[r2SCAN+rVV10] antifluorite Li2S [Fm-3m]: volume = 15.2 Å³/atom; vs experiment: volume 15.62 Å³/atom (diffraction)